Q: What does PBEsol give for FeGaO₄ in I4₁md (biaxially strained by +1.6% in the (001) plane)?
A: The V/N is 9.7 Å3/atom.

Q: What does PBEsol give for Hf₅Te₄ in I4/m?
A: The mean density of states in a window of roughly ±0.2 eV centred on E_F is 0.528 states/eV per atom.

Q: What does r2SCAN-L give for NiMnSb₂O₈ in Cmmm?
A: The magnetic moment per atom is 0.42 μB/atom.

Q: What does Stillinger-Weber (force field) give for Cd3STe2 in Imm2?
A: The V/N is 30.7 Å3/atom.

Task: estimate the SCAN result for V₂CSb in P6₃/mmc (remark: doubtful: it includes the strain energy of another functional's geometry).
Answer: formation energy -0.35 eV/atom

Q: What does vdW-DF3-opt1 give for Y₃NiZn₂Al₃ in P6̄2m (+2% strain applied along the [0001] axis) (remark: doubtful)?
A: The energy relative to the unstrained structure is 0.507 meV per atom.

When C6HF5O (Cc) is measured, the volume is 12.02 Å³/atom (292 K, diffraction).
Q: What does rVV10 give for C₆HF₅O in Cc?
A: The V/N is 11.0 Å3/atom.

Q: What does LDA give for NiB4 in R-3m (-0.8% biaxial strain in the (0001) plane)?
A: The mean density of states in a window of roughly ±0.2 eV centred on E_F is 0.171 states/eV per atom, the energy relative to the unstrained structure is 1.206 meV per atom and the direction-averaged in-plane stress σ_ip (positive for tension) is -3.475 GPa.

As measured, C7H8Cl2O4 (C2) at ambient pressure has a volume of 11.42 Å³/atom (100 K, diffraction).
Q: What does HSE06+D3 give for C₇H₈Cl₂O₄ in C2 (external pressure of 2 GPa)?
A: The V/N is 10.0 Å3/atom.

Task: estimate the HSE06 result for IrO₂ in P4₂/mnm.
Answer: mean density of states in a window of roughly ±0.2 eV centred on E_F 0.374 states/eV per atom

Q: What does vdW-DF2 give for inverse perovskite Ti₃AlN (biaxially strained by -3% in the (111) plane)?
A: The computed electronic band gap is 0.00 eV.

Q: What does PET-OMat-S (machine-learned potential) give for TiCo2 in C2/m?
A: The Hill shear modulus is 70.29 GPa, the Young's modulus E in the Hill approximation is 185.5 GPa, the Poisson's ratio (Hill) is 0.320, the longitudinal acoustic velocity (polycrystalline average) is 5.901 km s⁻¹, the polycrystalline shear wave velocity is 3.038 km s⁻¹ and the Debye temperature from elastic constants is 441.8 K.

Task: estimate the LDA result for SrMg2Au2Sn2 in R-3m.
Answer: mean density of states in a window of roughly ±0.2 eV centred on E_F 0.240 states/eV per atom

Task: estimate the MACE-MPA-0 (machine-learned potential) result for CrOF₂ in P4/mmm (remark: not the ground state).
Answer: elastic constant C44 49.68 GPa, Poisson's ratio (Hill) 0.164, longitudinal acoustic velocity (polycrystalline average) 7.384 km s⁻¹, polycrystalline shear wave velocity 4.682 km s⁻¹ and Debye temperature from elastic constants 638.7 K

Task: estimate the LDA result for Ta₈Ru₃Zn in P4/mmm.
Answer: mean density of states in a window of roughly ±0.4 eV centred on E_F 0.764 states/eV per atom

Task: estimate the PBEsol result for Mg2Hf2Pt4SbAs3 in C2 (-0.8% biaxial strain in the (001) plane).
Answer: energy relative to the unstrained structure 1.507 meV per atom and direction-averaged in-plane stress σ_ip (positive for tension) -1.530 GPa